Calculated properties

Co$_{4}$Ni$_{4}$AsP$_{3}$ in I4mm, tetragonal was studied in r²SCAN, where its volume equals 11.3 Å³ per atom.
MgCd$_{2}$ZnSe$_{4}$ in R3m, rhombohedral was studied in AM05+U, where its calculated smallest direct gap equals 0.937 eV.
Experimentally, Cd2Ta2O7 (Fd-3m) has a = 10.376 Å (cubic, romeite type). Within r²SCAN, pyrochlore Cd$_{2}$Ta$_{2}$O$_{7}$ is found to have a density of 8.273 g/cm³, a mean distance to the nearest neighbour of 2.045 Å, a lattice constant a of 10.39 Å and a mean distance from the Cd site to its 2 nearest neighbours of 2.250 Å.
Within AM05, AgIn$_{2}$BiI$_{6}$ in R3, rhombohedral is found to have a hole mass (harmonic mean over directions) of 1.615 m_e, a shear modulus (Hill average) of 2.98 GPa, a Young's modulus (Hill average) of 8.57 GPa, an elastic constant C11 of 29.72 GPa and an elastic constant C12 of 25.21 GPa.
When BaCu2GeS4 (P31) at ambient pressure is measured, the volume is 21.65 Å³/atom (diffraction). Within PET-OMat-S (machine-learned potential), BaCu$_{2}$GeS$_{4}$ in P3$_{1}$21, trigonal (at 3 GPa) is found to have a volume of 21.1 Å³ per atom.
Within PET-OMAD-S (machine-learned potential), AlGe in Cmc2$_{1}$, orthorhombic is found to have a volume of 21.3 Å³ per atom.
Within MACE-MPA-0 (machine-learned potential), AgSbAs$_{2}$ in I$\bar{4}$2d, tetragonal is found to have a bulk modulus of 53 GPa.
Ir$_{3}$Al$_{5}$ in P2/m, monoclinic was studied in HSE12s+SOC, where its volume equals 15.6 Å³ per atom.
Within rev-vdW-DF2, AuGeTe$_{4}$ in C2/m, monoclinic (-1.2% biaxial strain in the (010) plane) is found to have a volume of 27.5 Å³ per atom.
Within PET-OMAD-S (machine-learned potential), Ag$_{2}$ZnSiSSe$_{3}$ in Cm, monoclinic (remark: without LO-TO splitting) is found to have a highest zone-center phonon frequency of 457 cm⁻¹.
Within r²SCAN, TiSiC2 in Pmn21 is found to have a volume of 11.7 Å³ per atom.
2H-NbS$_{2}$ (+1.2% biaxial strain in the (0001) plane) was studied in HSE06+D3(BJ), where its lowest optical phonon at the zone centre (negative if imaginary) equals 44.82 cm⁻¹.
Within WC, NbTa$_{2}$Mo$_{3}$ in Amm2, orthorhombic is found to have a density of states within about 0.2 eV of the Fermi level of 0.657 states/eV per atom.
Within PET-OMAD-S (machine-learned potential), HfTiB$_{4}$ in P6/mmm, hexagonal is found to have a volume of 9.1 Å³ per atom.
Within r2SCAN+D3(BJ), InNbO$_{4}$ in Pnc2, orthorhombic (-1.2% biaxial strain in the (001) plane) is found to have a lowest optical phonon at the zone centre (negative if imaginary) of 130.8 cm⁻¹, a mean electronic relative permittivity of 4.790 and a long-wavelength refractive index (mean over directions) of 2.188.
Cu$_{2}$GaBTe$_{4}$ in I$\bar{4}$, tetragonal (+1% uniaxial strain along [100]) was studied in r²SCAN (remark: without LO-TO splitting), where its highest zone-center phonon frequency equals 480 cm⁻¹.